First-principles data

## RbBa2TaO5 [Immm], biaxial ε∥ = -1.6%, (010) plane
PBEsol results
remark: doubtful: two programs disagree under PBEsol
static relative permittivity: 23.9

## ZnHgGe2O6 [R3]
PBEsol results
remark: doubtful
static relative permittivity: 22.5

## InGaSSe2 [Cc], biaxial ε∥ = -0.5%, (010) plane
PBEsol results
remark: doubtful
static relative permittivity: 12.3

## BaHBrCl [Pm], biaxial ε∥ = -1%, (001) plane
r2SCAN+D4 results
static relative permittivity: 7.8

## CdGa2O4 [P-42m], -1.2% biaxial strain in the (001) plane
r2SCAN+D4 results
static relative permittivity: 7.6

## MgGaAlSeSTe2 [P1]
r²SCAN results
static relative permittivity: 8.8

## NaAlSe2 [C2], +2.4% strain along [010], no Poisson relaxation
r²SCAN results
static relative permittivity: 4.5

## ZnAl2O4 spinel, biaxial ε∥ = -2%, (110) plane
r²SCAN results
static relative permittivity: 8.2
observed: unstrained ZnAl2O4 (Fd-3m): static permittivity = 8.5 (microwave dielectric measurement)

## Li6NO5I [F-43m]
PBEsol results
static relative permittivity: 8.3

## TiO2(B), ε_[010] = +0.5%, uniaxial
r²SCAN results
static relative permittivity: 30.7
observed: unstrained TiO2 (rutile, P42/mnm): static permittivity = 85 (ceramic)

## Cs2NaIrCl6 [Fm-3m]
r²SCAN results
static relative permittivity: 6.2

## Rb2NaInF6 [I4/m], biaxial ε∥ = +2.4%, (110) plane
PBEsol results
remark: doubtful: the cell may not be fully relaxed
static relative permittivity: 10.2

## Ga2Te2S [Cc]
r²SCAN results
static relative permittivity: 9.3

## SnSi4O9 [C2], cell parameters taken from SnGe4O9
r²SCAN results
static relative permittivity: 15.8

## wurtzite GaN [P63mc], -1% biaxial strain in the (10-10) plane
PBEsol results
static relative permittivity: 10.2
observed: unstrained GaN (wurtzite, P63mc): static permittivity = 8.9

## Ag2B2SeTe3 [C2]
PBEsol results
remark: doubtful
static relative permittivity: 12.7